We ran rVV10 on Al3OsU2 (No. 194) and found that its atomic volume is 18.6 Å³/atom.
When W8Ta3Zr (No. 156) is calculated with PET-OMat-S (machine-learned potential), the atomic volume is 17.8 Å³/atom.
When Fe5Si2Ge (No. 139) is calculated with MACE-MPA-0 (machine-learned potential), the atomic volume is 11.1 Å³/atom.
When CoPtNi5 (R3m) is calculated with PET-OMat-S (machine-learned potential), the atomic volume is 11.7 Å³/atom.
When Au3O4 (P21/c) is calculated with SevenNet-l3i5 (machine-learned potential), the atomic volume is 14.7 Å³/atom.
When Ga5PdRh4 (No. 123) is calculated with PBEsol, the atomic volume is 13.7 Å³/atom.
When YLuInSc3Pd6 (Imm2) is calculated with HSE06, the atomic volume is 18.9 Å³/atom.
We ran PBEsol on AlRhCa2 (No. 160) and found that its atomic volume is 27.9 Å³/atom.
We ran PBEsol on GaMnGe (No. 129) and found that its atomic volume is 14.4 Å³/atom.
We ran SevenNet-0 (machine-learned potential) on NiCo3 (No. 59) and found that its atomic volume is 10.8 Å³/atom.
When Cu2KRbH4 (No. 216) is calculated with LDA, the atomic volume is 13.0 Å³/atom.
We ran HSE06+D3(BJ) on VSnSe4 (P-1) and found that its atomic volume is 21.6 Å³/atom.
We ran r2SCAN on Nb5Se4 (No. 87) and found that its atomic volume is 18.9 Å³/atom.
When Al4NiPtCu2 (No. 123) is calculated with PBEsol, the atomic volume is 12.9 Å³/atom.
Experimentally, HfGeO4 (I41/a) has a volume of 10.34 Å³/atom (diffraction). When HfGeO4 (No. 113) is calculated with HSE06, the atomic volume is 10.9 Å³/atom.
We ran HSE06 on Fr2RbSb (P63/mmc) and found that its atomic volume is 55.9 Å³/atom.